Computed values

Q: What does B1WC give for K2SrO2 (space group P-3m1)?
A: The calculated lowest direct band-gap energy E_dir is 1.599 eV.

Task: estimate the DD-r2SCANH result for CdZn5SSe5 (space group Cm).
Answer: calculated lowest direct band-gap energy E_dir 2.818 eV

Q: What does hybrid DFT (HSE06) give for the strontium scandium silver fluoride Sr2ScAgF8 (space group I4/mmm)?
A: The calculated lowest direct band-gap energy E_dir is 5.304 eV.

Q: What does hybrid DFT (HSE06) give for Zn5CdS2Se4 (space group P1)?
A: The calculated lowest direct band-gap energy E_dir is 2.463 eV.

Task: estimate the HISS result for Mg5S4Te (space group I-4m2) (-1% biaxial strain in the (001) plane).
Answer: calculated lowest direct band-gap energy E_dir 3.162 eV

Q: What does hybrid DFT (HSE06) give for the hafnium titanium oxide HfTi3O8 (space group C222)?
A: The calculated lowest direct band-gap energy E_dir is 3.810 eV.

Q: What does r2SCAN0 give for Mg2Zn2S3Se (space group Pm)?
A: The calculated lowest direct band-gap energy E_dir is 4.414 eV.

Experiment gives unstrained SnO2 (rutile, P42/mnm) a band gap of 3.7 eV (0 K).
Q: What does hybrid DFT (HSE06) give for rutile tin dioxide (space group P4_2/mnm) (-1% biaxial strain in the (100) plane)?
A: The calculated lowest direct band-gap energy E_dir is 2.920 eV.

Q: What does hybrid DFT (HSE06) give for red lead (space group Pbam) (+0.75% biaxial strain in the (100) plane)?
A: The calculated lowest direct band-gap energy E_dir is 2.562 eV.

Experiment gives SiC (cubic, F-43m) at ambient pressure a smallest direct gap of 6.0 eV (300 K).
Q: What does HLE16 give for silicon carbide (space group Pnnm) (at 6 GPa)?
A: The calculated lowest direct band-gap energy E_dir is 2.609 eV.

When BN (hexagonal (layered), P63/mmc) is measured, the smallest direct gap is 6.42 eV (film, 300 K, photocurrent excitation spectroscopy).
Q: What does GFN1-xTB (tight binding) give for h-boron nitride (+1.5% shear strain between [1-100] and [0001])?
A: The calculated lowest direct band-gap energy E_dir is 4.000 eV.

Experiment gives unstrained HfO2 (monoclinic, P21/c) a smallest direct gap of 5.61 eV (powder, 300 K, diffuse reflectance).
Task: estimate the HSE12 result for monoclinic HfO2 (space group P21/c) (+3% uniaxial strain along [001], other dimensions held).
Answer: calculated lowest direct band-gap energy E_dir 6.276 eV